{"compound": "SiCO4", "space_group": "P2", "method": "SevenNet-0 (machine-learned potential)", "volume [Å³ per atom]": 9.9}
{"compound": "orthorhombic Cs₃CoGe₄", "space_group": "#59", "method": "GGA-PBE", "net magnetic moment [μB per atom]": 0.11}
{"compound": "InOF", "space_group": "Fddd", "system": "+1.5% biaxial strain in the (010) plane, other dimensions held", "method": "GGA-PBE", "calculated band gap [eV]": 1.18}
{"compound": "orthorhombic Ge₂NI", "space_group": "#31", "method": "LDA", "lowest optical phonon at the zone centre (negative if imaginary) [cm⁻¹]": 56.07}
{"compound": "InAlN2", "space_group": "P4/mmm", "method": "PET-OMat-S (machine-learned potential)", "shear modulus (Hill average) [GPa]": 121.3, "Young's modulus (Hill average) [GPa]": 299.1, "elastic constant C11 [GPa]": 377.7, "elastic constant C12 [GPa]": 45.16, "elastic constant C13 [GPa]": 135.9, "elastic constant C33 [GPa]": 292.7}
{"compound": "rhombohedral LaMn₂PbO₆", "space_group": "#155", "method": "PBE+U", "formation energy [eV per atom]": -2.34}
{"compound": "cubic KSrZrNbO₆", "space_group": "#216", "method": "optB88-vdW", "mean electron effective mass [electron masses]": 0.48}
{"compound": "monoclinic TaNbMo₂Ir₄Si₄", "space_group": "#6", "method": "GGA-PBEsol", "shortest distance from Nb to its first shell of neighbours [Å]": 2.634, "longest distance from Nb to its first shell of neighbours [Å]": 3.365}
{"compound": "cubic LiMg₂Pt", "space_group": "#225", "system": "ε_biax = -1% in the (111) plane", "method": "LDA", "volume [Å³ per atom]": 15.3}
{"compound": "GaSe", "system": "sheet, -0.8% biaxial strain in its plane", "method": "PBE0@PBE", "calculated band gap [eV]": 3.86}
{"compound": "In2Al8P5Sb5", "space_group": "Cm", "system": "+4.5% uniaxial strain along [010]", "method": "mBJ", "mean electron effective mass [electron masses]": 0.50}
{"compound": "orthorhombic InGaS₂", "space_group": "#23", "method": "SCAN", "calculated smallest direct gap [eV]": 0.366}
{"compound": "orthorhombic MgZnO₂", "space_group": "#26", "system": "ε_[100] = -1.6%, uniaxial", "method": "rigid-ion Morse (force field)", "volume [Å³ per atom]": 11.8}
{"compound": "W3GeSi5", "space_group": "Fmm2", "method": "MACE-MPA-0 (machine-learned potential)", "volume [Å³ per atom]": 13.8}
{"compound": "trigonal Al₃As₂Sb", "space_group": "#156", "system": "ε_biax = +0.5% in the (101̄0) plane", "method": "GGA-PBEsol", "volume [Å³ per atom]": 25.0}
{"compound": "hexagonal ScMn₆Ge₆", "space_group": "#191", "expt.": "volume = 14.33 Å³/atom (diffraction)", "method": "LDA", "volume [Å³ per atom]": 13.2}